Simulation summary

tetragonal TiW (P4/nmm) | PET-OMat-S (machine-learned potential) | atomic volume: 17 Å³ per atom
orthorhombic LaYSn2 (Amm2) | DFT-LDA | atomic volume: 28 Å³ per atom
rhombohedral CsBiTe2 (R3m) | r2SCAN meta-GGA | atomic volume: 42 Å³ per atom
tetragonal Ta3Ni2 (I4/mmm) | EAM (force field) | atomic volume: 15 Å³ per atom
hexagonal tungsten disilicide (P6_222), uniaxial [11-20] strain of +1.6% | PET-MAD-S 1.6 (machine-learned potential) | atomic volume: 13 Å³ per atom; vs experiment: unstrained WSi2 (I4/mmm): volume = 13.48 Å³/atom (diffraction)
tetragonal YFe2Si2 (I4/mmm) | DFT (PBEsol) | atomic volume: 14 Å³ per atom
orthorhombic Cu2SiS3 (Cmc2_1), uniaxial [100] strain of +1% | r2SCAN+rVV10 | atomic volume: 17 Å³ per atom
orthorhombic BaCaZnTe3 (Cmcm) | MS-PBEl | atomic volume: 35 Å³ per atom
orthorhombic Li2CdCl2Br2 (Cmmm) | PBE0 | atomic volume: 23 Å³ per atom
trigonal InAl2NAs2 (P3m1), -1.5% (0001) biaxial strain | vdW-DF3-opt2 | atomic volume: 20 Å³ per atom
tetragonal LiBiOSe (P4/nmm), -0.75% (001) biaxial strain | AM05+SOC | atomic volume: 17 Å³ per atom
monoclinic Cs2LiAgThO4 (Cm) | HSE06 hybrid DFT | atomic volume: 19 Å³ per atom
hexagonal KBeP (P-6m2) | HSE06 hybrid DFT | atomic volume: 21 Å³ per atom
tetragonal ordered Zr4Al0.5Ga0.5 (P4/m) | r2SCAN meta-GGA | atomic volume: 21 Å³ per atom
rhombohedral aluminum chloride (R-3), at 4.5 gigapascals | r2SCAN+D3(BJ) | atomic volume: 19 Å³ per atom; vs experiment: AlCl3 (C2/m) at ambient pressure: volume = 22.09 Å³/atom (diffraction)
Ag5Cu3 (P4/mmm), +0.75% uniaxial strain along [110] | PET-OMat-S (machine-learned potential) | atomic volume: 16 Å³ per atom
orthorhombic germanium selenide (Cmcm) | DFT-LDA | atomic volume: 25 Å³ per atom; vs experiment: GeSe (Pnma): volume = 22.57 Å³/atom (diffraction)
BaMg3O4 (Pm-3m) | r2SCAN meta-GGA | atomic volume: 14 Å³ per atom
cubic SrMg4Sc (F-43m), uniaxial [110] strain of +2.4% | PET-OMat-S (machine-learned potential) | atomic volume: 27 Å³ per atom
rhombohedral Y2Al2Se (R-3m) | DFT (PBEsol) | atomic volume: 22 Å³ per atom
MoP2 (C2/m), at 12 GPa | HSE06 hybrid DFT | atomic volume: 14 Å³ per atom
Y3CuIn2Al3 (P-62m) | DFT-LDA | atomic volume: 21 Å³ per atom
LiH3N3C3O3Cl (R3m) | MACE-MPA-0 (machine-learned potential) | atomic volume: 12 Å³ per atom; vs experiment: volume = 11.57 Å³/atom (298 K, diffraction)
trigonal TaMoCN (P-3m1) | WC | atomic volume: 11 Å³ per atom